crystal & symmetry & system & expt. & functional & remark & theoretical band gap [eV] \\
\hline
Hf2Zr3S7Se3 & Cm & sheet, 1 layer & - & HSE06+D3 & - & 1.57 \\
intermetallic CaAu$_{3}$Sn$_{3}$(010) slab & P2$_{1}$/m & film thickness 9.4 Å & - & LDA & - & 0.00 \\
1T-PdSe$_{2}$(11-20) slab & P-3m1 & film thickness 7.5 Å & bulk PdSe2 (Pbca): band gap = 0.4 eV (powder, resistivity) & HSE06 & - & 0.00 \\
intermetallic Nb$_{3}$W$_{2}$Mo$_{2}$ & R-3m & - & - & r2SCAN & - & 0.00 \\
HgB2C8N8 & P-3m1 & - & - & r²SCAN+D3(BJ) & - & 5.08 \\
barium strontium niobium oxide (Ba$_{3}$SrNb$_{2}$O$_{9}$) & P-3m1 & - & - & vdW-DF-C09 & - & 2.97 \\
Hg3STe2 & Imm2 & (010) surface, 13.4 Å film & - & r²SCAN+rVV10 & - & 0.37 \\
intermetallic MgPt$_{8}$(110) slab & I4/mmm & film thickness 17.6 Å & - & r2SCAN & - & 0.00 \\
manganese platinum silicide (MnPt$_{7}$Si$_{2}$) & I4/mmm & - & - & HSE06 & not the ground state & 0.00 \\
intermetallic Ta$_{3}$Ag & Pm-3n & - & - & HSE06 & - & 0.00 \\
Cd$_{3}$Hg$_{2}$S$_{4}$Se(100) slab & I-4m2 & film thickness 4.2 Å & - & PBEsol & - & 1.45 \\
intermetallic Ta$_{3}$V$_{3}$CrGa & R3 & - & - & HSE06 & - & 0.00 \\
PrCoGe3 & I4mm & - & - & SOGGA & - & 0.00 \\
lanthanum platinum arsenide (LaPtAs) & P-6m2 & - & - & HSE06 & - & 0.00 \\
TlSbO$_{4}$(100) slab & Cmmm & film thickness 10.3 Å & - & HSE06 & - & 0.00 \\
sodium copper zirconium telluride (NaCuZrTe$_{3}$) & Pnma & (001)-oriented surface, film thickness 5.4 Å & - & HSE06 & - & 1.24 \\
indium gallium arsenide (InGaAs$_{2}$) & I-42d & (110)-oriented surface, film thickness 10.4 Å & Ga0.5In0.5As (alloy): band gap = 0.8 eV (polycrystal, 100 K, direct, n = 5e16 to 2.5e18 cm-3, photoconductivity) & HSE06 & - & 1.43 \\
copper vanadium oxide (CuVO$_{3}$) & Cm & (010)-oriented surface, film thickness 6.3 Å & - & vdW-DF2 & - & 0.29 \\
Y$_{5}$GeTe$_{4}$(001) slab & I4/m & film thickness 12.0 Å & - & HSE06 & - & 0.00 \\
barium gallium germanide (BaGa$_{2}$Ge$_{2}$) & I4/mmm & (100)-oriented surface, film thickness 17.8 Å & - & PBEsol & - & 0.00 \\
Ca2ZnN2 & I4/mmm & (100) surface, 3.6 Å film & Ca2ZnN2 (I4/mmm): optical gap = 1.6 eV (roughly, an indirect gap, at 300 K, by diffuse reflectance, on a polycrystal) & PBEsol & - & 0.45 \\
intermetallic LaAu$_{6}$ & C2/c & - & - & OFR2 & - & 0.00 \\
intermetallic Co$_{3}$Ni(100) slab & Pmmn & film thickness 7.9 Å & - & mBEEF & - & 0.00 \\
intermetallic YScPd$_{2}$(110) slab & Fm-3m & film thickness 9.5 Å & - & HSE06 & - & 0.00 \\